Simulation summary

At the PBE, Reuss's bound, as under hydrostatic pressure level, bertrandite Be4Si2O7(OH)2 shows a bulk modulus of 71 GPa. In experiments on Be4Si2O7(OH)2 (Cmc21), the bulk modulus is 70 GPa (bertrandite, single crystal, isothermal, static compression). According to vdW-DF-cx, Ca4GdO(BO3)3 (Cm) has a spin moment of Gd of 6.78 μB. At the LAK level, Y3Fe5O12 (Ia-3d) (on the r2SCAN+U structure) shows a theoretical band gap of 1.92 eV. Experiment gives it a band gap of 3.0 eV. At the DFT-PBE level, CsCl-type FeAl shows an isotropic shear modulus of 97.1 GPa, an isotropic Young's modulus of 246 GPa, an isotropic Poisson's ratio of 0.268, an elastic constant C11 of 252 GPa, an elastic constant C12 of 139 GPa and an elastic constant C13 of 139 GPa. Experimentally, it has a Young's modulus of 260 GPa. According to rVV10, alpha-FeP4 has a lattice constant a of 4.672 Å, a lattice constant b of 13.847 Å, a lattice constant c of 7.099 Å and a cell angle β of 101.54 degrees. According to PET-MAD, harmonic, on a structure that the potential relaxed and DFT didn't, xenotime YPO4 (remark: without LO-TO splitting) has a highest zone-center phonon of 1019 cm⁻¹. As measured, YPO4 (I41/amd) has a highest zone-centre phonon of 1058 cm⁻¹ (Raman). At the evGW0 level, cadmoselite (CdSe) (r2SCAN+rVV10 optimized structure) shows a theoretical band gap of 1.93 eV. Measurements on it find a band gap of 1.8 eV (0 K). According to revTPSS, Au has a bulk modulus of 177 GPa. In the lab, it shows a bulk modulus of 173 GPa (fcc, 293 K, adiabatic, from elastic moduli).